Calculated properties

Compound; Space group; Case; Theory; Remark; Result; experiment
VP4; -; (001) film, about 8 Å thick, with As for the outermost P; BLYP; doubtful: this method may have relaxed the cell to another structure than the given one; E_vac − EF 4.7 eV; -
Cs2AuCuSe2; C2/m; -; PET-OMAD-S (machine-learned potential); -; bulk modulus B 16 GPa; -
Hg4Zn4SeSTe6; P1; -; N12; -; volume per atom 30 A^3/atom; -
Al4Ga2AsP5; P1; -; TASK; -; "onset energy of strong light absorption (abs. coeff. 10/μm) 3.846 eV; power reflection coefficient at 589 nm 22.60 %; n(589 nm) 2.812; 589 nm extinction coefficient 0.000; n(193 nm) 2.380; 193 nm extinction coefficient 2.964"; -
YScAlIn3Te6; C2; -; mBEEF; -; formation energy -0.8 eV atom⁻¹; -
TaNb2Mo5C8; Pm; -; r²SCAN+SOC; doubtful: it includes the strain energy of another functional's geometry; mixing energy relative to Ta3NbC4 and NbMo3C4 in the Fmm2 structure -0.048 meV per atom; -
Na2CrF4; P21/c; (010)-oriented surface, 9.4 Å film; vdW-DF-C09; -; maximum atom-resolved spin moment 3.678 Bohr magnetons; -
Cs2NbSBr5; I4mm; oxygen-for-sulfur substitution, 1 in 4; CAM-B3LYP; -; "calculated max. energy gap near EF 5.355 eV; calculated electronic gap between occupied and empty levels 5.355 eV"; -
FePd2Cu; -; (100) film, about 8 Å thick ({110} on the underlying tetragonal axes), with Zn for the outermost Cu; DFT-r2SCAN; -; "average DOS within approximately ±0.2 eV of the Fermi level 0.636 states/eV per atom; DOS spin polarization near EF -66.41 %; maximum atom-resolved spin moment 3.541 Bohr magnetons"; -
SnGe12Si3; Pm; aluminum-for-germanium substitution (site 9 of 12), 1 in 24; DFT-r2SCAN; -; "a-axis lattice constant 6.977 angstrom; lattice constant b 4.006 angstrom; length of lattice vector c 13.38 angstrom; ⟨dNN⟩ (dopant site, 4-fold coordination) 2.446 angstrom; relative variation of the volume per atom 0.406 %"; -
ScPdNi4; F-43m; -; DFT-r2SCAN; -; formation energy -0.4 eV atom⁻¹; -
monoclinic CeNbO4; -; (010)-oriented surface, 5.6 Å film; DFT-r2SCAN; doubtful: it includes the strain energy of another functional's geometry; surface energy 1.1 J m-2; -
Sn2Ge3SiN8; R3m; neutral vacant germanium site, 28-atom cell, from the pure elements; DFT-PBEsol; -; formation energy E_f 7.2 eV; -
Cu4GaP10; R3m; neutral interstitial copper, 30-atom cell; DFT-HSE06; -; average DOS within approximately ±0.4 eV of the Fermi level 0.202 states/eV per atom; -
LaCuZnGa2; I-4m2; lithium-for-copper substitution, 1 in 5; PET-OMat-S (machine-learned potential); -; ΔE_sub 0.0 eV; -
RbLiCl2; Cmcm; (100) surface, 4.1 Å film; DFT (LDA); -; calculated lowest direct band-gap energy E_dir 4.480 eV; -
Mn2Fe3Pd3Ni2; P4mm; -; DFT-PBEsol; not the ground state; lowest zone-center optical phonon frequency (negative if imaginary) 60.35 cm^-1; -
Fe8Sn; I4/mmm; (001)-oriented surface, 3.6 Å film; DFT-HSE06; -; magnetic moment 2.7 μB/atom; -
HfPd8Al2; Immm; neutral interstitial hafnium, 33-atom cell, from the pure elements; DFT-HSE06; doubtful: it includes the strain energy of another functional's geometry; formation energy E_f -1.5 eV; -
wurtzite-kesterite Cu2ZnSiS4; -; silver-for-zinc substitution, 1 in 4; rev-vdW-DF2; -; "calculated max. energy gap near EF 1.650 eV; calculated electronic gap between occupied and empty levels 0.000 eV"; undoped Cu2ZnSiS4 (wurtz-stannite, Pmn21): band gap = 2.97 eV (300 K, indirect)
YScO3; R3; lead-for-scandium substitution (site 2 of 2), 1 in 8; r²SCAN+rVV10; -; "total magnetic moment per cell 1 Bohr magnetons; maximum atom-resolved spin moment 0.185 Bohr magnetons"; -
ZrNb3Al2C2; P3m1; boron-for-carbon substitution (next to 3 Nb and 3 Zr), 1 in 8; DFT-PBEsol; -; average DOS within approximately ±0.4 eV of the Fermi level 0.359 states/eV per atom; -
AuGeTe4; -; (100) film, about 10 Å thick (on the ordered crystal's own axes), with Se for the outermost Te; DFT (LDA); -; E_vac − EF 5.6 eV; -
AlNbO4; P2; phosphorus-for-oxygen substitution (site 4 of 6), 1 in 24; DFT-HSE06; -; "calculated max. energy gap near EF 2.229 eV; calculated electronic gap between occupied and empty levels 2.229 eV; total magnetic moment per cell 1 Bohr magnetons"; -
ScHf3N2; P-3m1; neutral O interstitial, 36-atom cell, from the pure elements; MACE-MPA-0 (machine-learned potential); -; formation energy E_f -4.9 eV; -
monoclinic Y2O3; -; scandium-for-yttrium substitution (site 1 of 3), 1 in 18; DFT (LDA); doubtful: it includes the strain energy of another functional's geometry; ΔE_sub 0.5 eV; -
PuOCl; P4/nmm; -; SevenNet-0 (machine-learned potential); -; volume per atom 18 A^3/atom; volume = 18.22 Å³/atom (diffraction)
Ca5Ag4Zn; P4/mmm; -; r²SCAN+rVV10; -; formation energy -0.2 eV atom⁻¹; -
TeP2O6Cl2; P-3; -; DFT (LDA); -; electron effective mass 2.11 m0; -
KGeTe3; P-1; (001)-oriented surface, 19.6 Å film; N12; -; CBM depth below vacuum 3.2 eV; -
CdSn4Te5; I4; (110) surface, 7.0 Å film; HSE12s; doubtful: this k-mesh is coarse for a metal; CBM depth below vacuum 3.7 eV; -
Hf12In3Ga; P4/mmm; zirconium-for-hafnium substitution (site 1 of 5), 1 in 24; DFT-r2SCAN; -; "a-axis lattice constant 4.387 angstrom; length of lattice vector c 17.53 angstrom; ⟨dNN⟩ (dopant site, 12-fold coordination) 3.123 angstrom; relative variation of the volume per atom 0.160 %"; -